GaGeSe (R-3m) | a learned potential, on slabs that it relaxed and DFT didn't | ⟨γ⟩_Wulff (MLIP-relaxed slabs, not DFT-relaxed) 0.31 J/m^2 | relative area of the predominant {hkl} family on the equilibrium crystal shape (ECS), from MLIP-optimized slabs without DFT reoptimization 76 % | equilibrium crystal shape (ECS) flatness (slabs relaxed by ML potential, not DFT) 5.74 | elongation of the Wulff construction from slabs optimized with a machine learning interatomic potential but not with DFT 1 | sphericity of the equilibrium crystal shape from slabs relaxed with a machine-learning potential rather than DFT 0.58
rubidium silver vanadium selenide (Rb2AgVSe4) (Fddd) | DFT-r2SCAN | electronic dielectric permittivity εel (r2SCAN meta-GGA) 4.97
Sb2Te2S (R-3m) | r²SCAN+D4 | layer exfoliation energy 16.0 meV/Å² | exfoliation energy E_exf (dispersion term omitted) 5.28 meV/Å²
K2ZnGeTe4 (I-42m) | DFT-HSE06 | calculated minimum direct band gap 1.37 eV | calculated electronic band gap Eg with SOC included 0.96 eV
bismuth fluoride (BiF5) (I4/m) | r²SCAN+rVV10 | formation energy -1.98 eV per atom
copper magnesium indium selenide (CuMg2InSe4) (I-42m) | DFT-r2SCAN | rigidity modulus 20 GPa | Young's modulus E 53 GPa
CaNi2P2 (I4/mmm), (105) surface, no spin | DFT-r2SCAN | work function Φ 3.27 eV
calcium tin telluride (CaSn4Te5) (I4/mmm) | optB86b-vdW | formation energy -0.57 eV per atom
ordered Ta0.5Nb0.5O2 (C2/m) | DFT-r2SCAN | formation energy -2.87 eV per atom
CaTeO3 (P21), start: r²SCAN | GW (G0W0 from r²SCAN) | calculated band-gap energy 5.55 eV
Mn6Co5Ga intermetallic (Cmmm), (010) facet | DFT-r2SCAN | ΔE_ads(CO) at the r²SCAN level -1.70 eV | energy of carbon adsorption with the regularized-restored SCAN (r²SCAN) functional 1.64 eV | ΔE(C*) − ΔE(CO*) computed with r2SCAN 3.34 eV
calcium niobium nitride (CaNbN2) (I41/amd) | DFT-r2SCAN | formation energy -1.21 eV per atom
TlAs3O8 (P-3) | DFT-r2SCAN | formation energy -1.22 eV per atom
stannite Cu2HgSnTe4 | DFT-r2SCAN | density 6.52 g/cm3 | formation energy with respect to competing phases 0 meV/atom | density of states at the Fermi level 0.03 per eV per atom [experimental value: density 6.7539 g/cm³ (tetragonal, calculated from lattice parameters, X-ray diffraction)]
LiMoO2(AsO4) (Pna21) | DFT-r2SCAN | volume 11.4 Å^3/atom [experimental value: volume 11.39 Å³/atom (diffraction)]
Ba3Si2As4 (C2/c) | DFT-HSE06 | formation energy -0.94 eV per atom
potassium copper telluride (KCuTe) (P63/mmc) | the study of doping limits (r²SCAN+rVV10, against HSE06's band edges) | p-type pinning energy relative to the VBM -1.33 eV | n-type doping limit (E_CBM − EF) 1.29 eV
Ge2As2Se5 (P-3m1), copper interstitial defect (Cu_i) | the study of a defect (r²SCAN+rVV10, against HSE06's band edges) | defect formation energy E_f (EF at midgap, most favorable chemical potentials) 0.70 eV | energy to form the interstitial from its elemental reservoir at a mid-gap Fermi level 0.36 eV
Mg9In (P-6m2) | DFT-r2SCAN | calculated band-gap energy 0.00 eV
orthorhombic inverse perovskite Sr3SiO, yttrium-for-strontium substitution (Y_Sr) | a hydrogen-like model (on r²SCAN+rVV10's band mass) (remark: a hydrogen-like estimate) | donor level below the CBM (HSE06) 0.00 eV | depth of the deepest CTL from the closest band edge (HSE06 hybrid functional) 0.00 eV
titanium telluride (TiTe5) (Cmcm) | DFT (LDA) | volume 29.6 Å^3/atom
ScHf3Si4 (Pm), (012) surface | RPBE | adsorption energy of intact N2 (RPBE) -0.39 eV
α-Ta2C | DFT (LDA) | density 15.49 g/cm3 | formation energy with respect to competing phases -80 meV/atom | density of states at the Fermi level 0.21 per eV per atom [experimental value: density 15.1 g/cm³ (298 K)]
potassium tin phosphide (K2SnP2) (Ibam), hydrogen interstitial defect (H_i) | the study of a defect in DD-RSH-CAM (with r²SCAN+rVV10's lattice and size correction) | DD-RSH-CAM acceptor ionisation energy of the defect, measured from the valence band edge 1.83 eV | DD-RSH-CAM depth of the defect's deepest level from the nearer band edge 0.90 eV | DD-RSH-CAM donor level of Hi below the conduction band minimum 0.90 eV | ΔE_form(H_i, q = +1, EF = E_VBM) from DD-RSH-CAM with a H2(g) reservoir -0.34 eV
silver magnesium gallium sulfide (AgMg2GaS4) (I-42m) | a calculation of effective masses (r²SCAN on HSE06's structure, without spin-orbit coupling) | energy separation to the next band at the valence band maximum 0.57 eV
lanthanum scandium oxide (La3ScO) (Pm-3m) | r²SCAN+rVV10 | elongation ratio of the Wulff shape 1 | Wulff shape flatness 1 | fraction of the Wulff shape covered by the predominant {hkl} family 45 % | surface energy weighted by Wulff facet area fractions 1.136 J/m^2 | formation energy E_f of 5 nm NPs -1.014 eV per atom | sphericity of the Wulff shape 0.95
cobalt nickel silicide (CoNi3Si8) (Pm-3m), single germanium impurity atom | DFT-r2SCAN | dilute heat of solution of Ge 0.48 eV | dissolution energy of germanium at saturation 0.48 eV | change in crystal volume on incorporating a single germanium impurity 3.4 Å^3
PrHfPt intermetallic (P4/nmm) | DFT-r2SCAN | bulk modulus B0 99 GPa
Sr2Rh (Fm-3m) | DFT-r2SCAN | bulk modulus B0 34 GPa
Sr16Sc7ZrW8O48 (P1) | r²SCAN+U | rigidity modulus 78 GPa | Young's modulus E 201 GPa
calcium arsenide (Ca4As3) (Pbam) | r²SCAN+rVV10 | formation energy -1.38 eV per atom
PbGaO(BO3) (Pnma) | DFT-r2SCAN | volume 12.3 Å^3/atom [experimental value: volume 12.14 Å³/atom (299 K, diffraction)]